Simulation summary

Within PBE, Ga3ScAl2N6 (P31m) (+0.5% biaxial strain in the (0001) plane) is found to have a CBM effective mass of 0.24 m_0. Cd1 Mg1 S1 Se1 (P3m1) was studied in HSE06, where its calculated VBM–CBM gap equals 2.3 eV. Within PBE, S1 Te2 Zn3 (I-4m2) is found to have a K_0 of 50 GPa. In experiments on unstrained Te (P3121), the band gap is 0.34 eV (300 K). Within LDA, trigonal tellurium (P3121) (+3% (0001) biaxial strain) (remark: doubtful: the gap is so narrow that the bands may be crossed or inverted) is found to have a calculated direct band gap of 0.156 eV. Mo1 Pt1 S4 (P2/m) was studied in rev-vdW-DF2, where its average DOS within approximately ±0.2 eV of the Fermi level equals 0.558 states/eV per atom, its modulus of rigidity (Hill average) equals 30.86 GPa and its VRH Young's modulus equals 77.69 GPa. Nb1 O5 Ta1 (Cmcm) was studied in PBEsol, where its CBM effective mass equals 0.39 m_0. Within PBE+D3(BJ), Bi1 Sb1 Te3 (Cm) (at 3 gigapascals) is found to have an a-axis length of 15.09 Å, a lattice parameter b of 4.202 Å, a lattice constant c of 9.310 Å, a theoretical density of 8.041 g/cm³, a mean NN distance of 2.937 Å and a smallest first-neighbour distance of antimony of 2.873 Å. Within WC, Pt2GeSi (Pmn21) (remark: doubtful: it includes the strain energy of another functional's geometry) is found to have a formation enthalpy of -0.6 eV per atom. La1 O6 V2 Y1 (Pmn21) was studied in PBEsol, where its a-axis length equals 7.655 Å, its lattice parameter b equals 5.556 Å, its lattice constant c equals 5.356 Å, its theoretical density equals 6.206 g/cm³, its mean NN distance equals 2.050 Å and its smallest first-neighbour distance of vanadium equals 1.972 Å. VI2 (P-3m1) was studied in PBE+U, where its net spin moment equals 1.0 μ_B/atom. Experimentally, NiO (Fm-3m) has a volume of 9.08 Å³/atom (diffraction). NiO (Fm-3m) was studied in PET-OMat-S (machine-learned potential) (remark: not the ground state), where its volume equals 9 Å^3/atom. In experiments on Fe (Fm-3m), the volume is 11.58 Å³/atom (diffraction). Within r2SCAN, elemental iron (Fe) (Fm-3m) (remark: doubtful) is found to have a volume of 10 Å^3/atom.